Calculated properties

Within HSE06, Al$_2$GaInP$_2$Sb$_2$ in P2, No. 3 (+2.4% biaxial strain in the (001) plane, other dimensions held) is found to have a mean nearest-neighbor separation of 2.538 Å, a shortest In–neighbor distance in the first coordination shell of 2.621 Å and a maximum distance from In to its first-shell neighbors of 2.778 Å. Within PBEsol, Au2AgCu2Sn in P-4m2 is found to have an unscreened plasma energy averaged over polarisation directions of 5.824 eV, an in-plane Drude plasma frequency of 5.805 eV, a ħω_p,c of 5.860 eV, a (ρλ)_avg over directions of 13.08 10⁻¹⁶ Ω m², a (ρλ)_ab of 12.79 10⁻¹⁶ Ω m² and a ρ$_{0λ}$ along c of 13.70 10⁻¹⁶ Ω m². Within HSE06, AgCuO2 in Pmmm is found to have a DOS near E$_F$ (about ±0.2 eV) of 0.347 states/eV per atom and an average v$_F$ of 3.304 10⁵ m/s. Within HSE12, BaIn$_3$LaZn in P3m1, No. 156 is found to have a transverse wave speed c$_T$ in a polycrystalline solid of 2.190 km/s and a Debye temperature derived from elastic moduli of 231.4 K. Within PET-OMat-S (machine-learned potential), Zr2WSi6 in C222 is found to have a bulk modulus of 145 GPa. Within r2SCAN, Cu$_4$In$_2$TiZr in P4/mmm, No. 123 is found to have a ρ$_{ab}$ (phonon-limited, 300 K) of 19.81 μΩ·cm, an e-ph resistivity at 300 K (I ∥ c) of 18.48 μΩ·cm, an electron-phonon coupling constant λ of 0.308 and an electron mean free path λ (300 K) of 7.122 nm. Within PET-MAD-S 1.6 (machine-learned potential), CGe$_2$ in I4$_1$/amd, No. 141 is found to have a formation energy from the elements of 0.56 eV per atom. Within HSE06, Ca$_2$CrO$_6$Sb in C2/m, No. 12 is found to have a hole effective mass m$_h$* harmonically averaged over directions of 2.169 m_0 and a largest on-site spin moment of 2.591 Bohr magnetons. Experimentally, Ca2CrO6Sb (P21/c) has an ordered moment of 2.6 μB (for Cr, low-temperature neutron powder diffraction). K2InCl5 in C2 (on the lattice of K2InBr5) was studied in r2SCAN, where its lowest zone-center optical phonon frequency (negative if imaginary) equals 39.15 1/cm. Within PET-OMat-S (machine-learned potential), NiRuW$_2$ in Pmm2, No. 25 (+2% uniaxial strain along [001]) (remark: without LO-TO splitting) is found to have a top zone-centre optical mode of 228 1/cm. Within PBEsol, GaZnZr$_6$ in P-6m2, No. 187 is found to have a DOS near E$_F$ (about ±0.2 eV) of 1.040 states/eV per atom, an isotropic shear modulus μ (Hill approximation) of 40.37 GPa, a VRH Young's modulus of 107.4 GPa, a C$_{11}$ of 153.4 GPa, a C$_{12}$ of 91.91 GPa and a C$_{13}$ of 71.10 GPa. Within r2SCAN, Heusler MnPd$_2$Sn is found to have a lowest zone-center optical phonon frequency (negative if imaginary) of 103.3 1/cm. TaW$_5$ in Cmmm, No. 65 was studied in PBEsol, where its bulk modulus equals 304 GPa. Within revTPSS, MnReIr10 in C2/m is found to have a DOS near E$_F$ (about ±0.4 eV) of 0.856 states/eV per atom, a spin polarisation in the vicinity of the Fermi level of 16.53 % and a largest on-site spin moment of 2.850 Bohr magnetons. Within r2SCAN-L, PTe in I4/mmm is found to have a formation energy from the elements of 0.29 eV per atom. Within r2SCAN, MnCo3Se4 in P-43m (remark: doubtful) is found to have a net magnetic moment μ of 0.50 Bohr magnetons per atom. Within PET-OMat-S (machine-learned potential), AsLa$_6$P$_3$Se$_2$ in C2, No. 5 (+0.8% biaxial strain in the (100) plane) is found to have a cell volume per atom of 28.4 A^3/atom. Within WC, tungsten dinitride (WN$_2$) in P-6m2, No. 187 (-2.4% biaxial strain in the (10-10) plane) is found to have a theoretical smallest direct gap of 1.630 eV. Within HSE06, Cs2KZrOCl5 in I4mm is found to have a theoretical smallest direct gap of 5.075 eV. As$_2$In$_4$PSb in R3m, No. 160 was studied in r2SCAN+D4, where its formation energy from the elements equals -0.30 eV per atom. Within PET-OMAD-S (machine-learned potential), InPtY$_2$ in P4/mmm, No. 123 is found to have an isotropic shear modulus μ (Hill approximation) of 25.08 GPa, a VRH Young's modulus of 67.68 GPa, a C$_{11}$ of 111.8 GPa, a C$_{12}$ of 56.77 GPa, a C$_{13}$ of 68.89 GPa and a C$_{33}$ of 75.43 GPa. Within rVV10, S$_7$SeTi$_2$W$_2$ in P3m1, No. 156 is found to have a DOS near E$_F$ (about ±0.4 eV) of 0.305 states/eV per atom, an isotropic shear modulus μ (Hill approximation) of 26.54 GPa, a VRH Young's modulus of 68.12 GPa, a C$_{11}$ of 173.5 GPa, a C$_{12}$ of 55.89 GPa and a C$_{13}$ of 11.71 GPa. Within LAK, rock-salt ZrC in Fm-3m is found to have a cell volume per atom of 13.4 A^3/atom. In experiments on it, the volume is 12.98 Å³/atom (298 K, diffraction). Ag$_2$GeHgS$_3$Te in Cm, No. 8 (+1.5% biaxial strain in the (001) plane) was studied in r2SCAN, where its energy relative to the unstrained structure equals 1.547 meV atom⁻¹ and its average in-plane normal stress (+ tensile, − compressive) equals 0.650 GPa. Ni$_2$Ta in Fd-3m, No. 227 was studied in HSEsol, where its lowest zone-center optical phonon frequency (negative if imaginary) equals 76.19 1/cm. delafossite copper aluminum dioxide in R-3m, No. 166 (+3% biaxial strain in the (10-10) plane) was studied in r2SCAN, where its lowest zone-center optical phonon frequency (negative if imaginary) equals 159.0 1/cm, its mean clamped-ion dielectric constant equals 5.246 and its static refractive index n(0) averaged over directions equals 2.290. Experimentally, unstrained CuAlO2 (R-3m) has an electronic permittivity of 5.1 (single crystal, in the basal plane, fit to refractive-index dispersion from interference fringes). AsGaInP in P3m1, No. 156 was studied in r2SCAN, where its unit cell dimension a equals 4.077 Å, its c-axis lattice parameter equals 20.23 Å, its density ρ equals 4.969 g/cm³, its mean nearest-neighbor separation equals 2.470 Å, its shortest P–neighbor distance in the first coordination shell equals 2.370 Å and its maximum distance from P to its first-shell neighbors equals 2.566 Å. Within PBEsol, AlGa$_3$P$_2$Sb$_2$ in R3m, No. 160 (on the lattice of Ga3AlAs2Sb2) (remark: without LO-TO splitting) is found to have a top zone-centre optical mode of 400 1/cm. As$_3$In$_4$N in R3m, No. 160 (-2.4% biaxial strain in the (0001) plane, other dimensions held) was studied in optB88-vdW, where its DOS near E$_F$ (about ±0.2 eV) equals 0.114 states/eV per atom, its energy relative to the unstrained structure equals 12.50 meV atom⁻¹ and its average in-plane normal stress (+ tensile, − compressive) equals -3.340 GPa. ordered BiTeSe₀.₅S₀.₅ in P1̄ was studied in PBEsol, where its cell volume per atom equals 30.0 A^3/atom. Within HSE06, C15b MgNi$_4$Y is found to have a cell volume per atom of 14.0 A^3/atom. Within revPBE0, magnesium gallium selenide (MgGa$_2$Se$_4$) in P-42m, No. 111 (on the lattice of MgAl2Se4) is found to have a theoretical smallest direct gap of 3.023 eV. In the lab, unstrained MgGa2Se4 (defect chalcopyrite-like, tetragonal, I-4) shows a band gap of 2.96 eV (powder, 300 K, UV-Vis-NIR diffuse reflectance).